First-principles data

We ran r²SCAN+U on Sr2WO5 (space group P212121) and found that its shear modulus μ is 51.4 GPa and its tensile modulus is 130 GPa.
We ran G0W0 with the Bethe-Salpeter equation (from r²SCAN) on the calcium lutetium oxide CaLu2O4 (space group Pnma) and found that its calculated optical energy gap from BSE on top of G0W0 is 5.70 eV, its lowest zero-momentum exciton energy EX (G0W0/BSE) is 5.70 eV and its calculated electron–hole binding energy counted in the optical gap E_opt is 0.46 eV.
We ran r²SCAN+rVV10 on BaBi2 intermetallic (space group Cmcm) and found that its magnetic moment per atom is 0.00 μB/atom.
We ran r²SCAN+rVV10 on the (111) surface of CuPS (space group Pnma) and found that its specific surface energy is 0.76 J m-2.
When Be3SiAs2Se2 (space group Pmc2_1) is calculated with HSE06, the calculated Eg is 2.02 eV.
We ran r2SCAN on the (100) face of hafnium titanium nitride HfTiN2 (space group I4_1/amd) and found that its specific surface energy is 1.54 J m-2.
We ran Eliashberg theory (on r²SCAN's linear response, with PBEsol's spin-orbit correction) on Hf2ZrTi2N5 (space group I4/mmm) (spin-orbit: if heavy) and found that its ξ0 (clean limit, r2SCAN + any SOC correction) is 25 nm, its relative spread of the superconducting gap over the Fermi surface (r2SCAN, with any SOC correction) is 70 % and its λ × mean-squared phonon energy from r2SCAN (SOC correction included, if any) is 1079 meV².
When NaLiPbSnBi6 (space group P3m1) is calculated with r²SCAN+rVV10, the bulk elastic modulus is 29 GPa.
We ran r2SCAN on cubic SrCuO3 and found that its atomic volume is 11.2 Å³/atom.
We ran derived from displacements and Berry phases for the dielectric response (r²SCAN+U) on the sodium nickel titanium oxide Na2NiTiO4 (space group C2/c) and found that its lowest IR-active phonon frequency is 166 cm⁻¹.
When TiNb4BeZn2 intermetallic (space group I4/mcm) (spin-orbit: if heavy) is calculated with anisotropic Eliashberg theory in r²SCAN, the anisotropic Eliashberg Tc (r2SCAN, with any spin-orbit correction) is 4.5 K.
When Ni3Pt3Rh4Ir2O18 (space group Pbam) is calculated with r²SCAN+U, the maximum local magnetic moment is 1.67 Bohr magnetons, the saturation magnetisation μ_0M_s is 0.07 T, the absolute value of the spin polarization at EF is 16 % and the energy by which FM order is favored over the best competing order is 19 meV per magnetic atom.
When CuSbTeSe (space group Pnma) (temperature: 300) is calculated with r²SCAN+rVV10, the largest eigenvalue of κ_lat (r2SCAN, phonon BTE, T = 300 K) is 2.39 W/m-K, the mean κ_lat at room temperature with no phonon–isotope scattering (r2SCAN phonon BTE) is 1.79 W/m-K, the 4ph scattering rate Γ_4ph normalised by the total rate for heat-carrying modes at room temperature (BTE with r2SCAN force constants) is 13.7 %, the phonon mean free path at which the normalized cumulative κL reaches 0.5 (BTE with r2SCAN, T = 300 K) is 51.6 nm, the κL along a at room temperature (BTE, r2SCAN) is 1.97 W/m-K and the lattice thermal conductivity along the b axis at room temperature (BTE, r2SCAN) is 2.39 W/m-K.
When WSi2O6 (space group C2/c) is calculated with r²SCAN+U (remark: without scattering by spins), the a-axis lattice thermal conductivity κ_lat at room temperature (r2SCAN+U, phonon BTE) is 5.39 W/m-K, the lattice contribution to the thermal conductivity along b at room temperature (Peierls–Boltzmann equation, r2SCAN with a Hubbard U correction) is 4.22 W/m-K, the lattice thermal conductivity along the c axis at room temperature (BTE, r2SCAN+U) is 7.71 W/m-K, the r2SCAN+U Boltzmann-transport lattice thermal conductivity κl along the highest-κ direction at room temperature is 7.71 W/m-K and the average lattice thermal conductivity of the isotopically pure crystal at room temperature (BTE, r2SCAN+U) is 5.70 W/m-K.
When the (10-12) face of CaZn2 intermetallic (space group P6_3/mmc) is calculated with r2SCAN, the specific surface energy is 0.90 J m-2.
We ran G0W0 with the Bethe-Salpeter equation (from r²SCAN) on the zinc technetium oxide ZnTc2O8 (space group P-3) and found that its calculated optical energy gap from BSE on top of G0W0 is 3.13 eV, its lowest zero-momentum exciton energy EX (G0W0/BSE) is 3.22 eV and its lowest singlet exciton binding energy based on G0W0 quasiparticle energies is 2.29 eV.
We ran Boltzmann equation in r²SCAN+U on Mg15CoO16 (space group R-3m) (temperature: 300) (remark: without scattering by spins) and found that its average κ_lat (r2SCAN+U, 300 K) is 26.8 W/m-K.
We ran Boltzmann equation in PET-MAD, on a structure that the potential relaxed and DFT didn't on the zinc beryllium selenide ZnBe3Se4 (space group I-42m) (temperature: 300) and found that its κC/(κP + κC) at room temperature (phonon BTE, ML potential) is 0.39 %, its Γ_4ph/Γ_total of heat-carrying modes (300 K, BTE, ML potential) is 5.7 %, its Λ50 at room temperature (phonon BTE, MLIP) is 161.3 nm, its MLIP lattice thermal conductivity in the a direction at room temperature from the phonon BTE is 28.62 W/m-K, its κL along b at room temperature (BTE, MLIP) is 28.62 W/m-K and its κL,c(300 K) from MLIP + phonon BTE is 25.02 W/m-K.
When post-perovskite Fe2O3 (space group Cmcm) is calculated with r²SCAN+U, the atomic volume is 9.6 Å³/atom. In experiments on Fe2O3 (R-3c), the volume is 10.06 Å³/atom (diffraction).
We ran r2SCAN on the zirconium molybdenum nitride Zr4MoN2 (space group I4/mmm) and found that its magnetic moment per atom is 0.00 μB/atom.
We ran r2SCAN on the (10-10) face of indium gallium selenide In7GaSe8 (space group P6_3mc) and found that its specific surface energy is 0.70 J m-2.
We ran anisotropic Eliashberg theory in r²SCAN on Au2In3 (space group P-3m1) and found that its superconducting transition temperature from anisotropic Eliashberg theory with the r2SCAN functional is 1.7 K.
When the indium oxide InO (space group I4/mmm) is calculated with r²SCAN's bands fitted to HSE06's (with spin-orbit coupling), the E_CBM − E_VBM of the bands used (HSE06+SOC) is 1.64 eV.
When the bismuth iridium selenide BiIrSe3 (space group Pnma) (temperature: 600, bands: hse06, carriers: electrons, doping: 19) is calculated with strained cells' stresses (r²SCAN+rVV10), the input longitudinal modulus for the AMSET calculation is 102 GPa.
When LiGaGe2Si5As2 (space group P3m1) is calculated with r²SCAN+rVV10, the bulk elastic modulus is 61 GPa.
When Sr2Mg2Ta3Fe2Ni2Sb5S2 (space group I-4m2) is calculated with r2SCAN, the mass density is 7.40 g/cm3, the E_coh per atom is 4.55 eV/atom and the total density of states (TDOS) at EF is 0.174 per eV per atom.
We ran r2SCAN on the lithium titanium sulfide LiTiS2 (space group R-3m) and found that its calculated Eg is 0.00 eV.
We ran r²SCAN+rVV10 on In2Ge2O6F (space group Fd-3m) and found that its magnetic moment per atom is 0.00 μB/atom.
We ran r2SCAN on Zr10Ni10Cu3Sn4Bi9 (space group R3) and found that its mass density is 8.83 g/cm3, its formation energy with respect to competing phases is 29 meV per atom and its E_coh per atom is 4.60 eV/atom.
When Tl3LaS3 (space group P21/m) is calculated with HSE06, the calculated Eg is 1.88 eV.
We ran r²SCAN+U on the calcium molybdenum oxide CaMoO3 (space group Pnma) and found that its calculated EP at the smallest direct gap is 0.00 eV, its calculated absorption onset relative to the band gap is 0.22 eV, its birefringence Δn at 589 nm is 0.364 and its RI at 589 nm is 1.51.
We ran r²SCAN+rVV10 on the yttrium indium nitride YIn11N12 (space group Pmc2_1) and found that its bulk elastic modulus is 141 GPa.